When IIn2LiTe3 (space group Cm, monoclinic) is calculated with r2SCAN+rVV10, the static dielectric constant is 9.2. When CuGaGe2N4 (space group I-4) is calculated with r²SCAN, the formation energy is -0.19 eV/atom. When Ag4NaSb2 (space group R-3m, rhombohedral) is calculated with r²SCAN, the net magnetic moment is 0.00 μB/atom. We ran r²SCAN on ordered Sr1.5Ca0.5SiS4 (space group P1, triclinic) and found that its bulk modulus is 35 GPa. We ran r²SCAN on InLiMgPd (space group F-43m, cubic) and found that its formation energy is -0.57 eV/atom. Experiment gives NaVO3 (C2/c) a band gap of 3.1 eV (powder, 295 K, diffuse reflectance). When sodium metavanadate (space group Pc, monoclinic) is calculated with DD-RSH-CAM, the computed band gap is 3.83 eV. When KSnP (space group P63mc) is calculated with HSE06, the computed band gap is 1.46 eV. We ran r2SCAN+U on bismuth nickel manganese oxide (space group R3, rhombohedral) and found that its holes' least distance to the next band, among the states near their edge is 0.15 eV, its hole mass in the lightest direction is 2.27 mₑ, its hole mass in the heaviest direction is 3.41 mₑ and its holes' distance to the next band at their edge is 0.28 eV.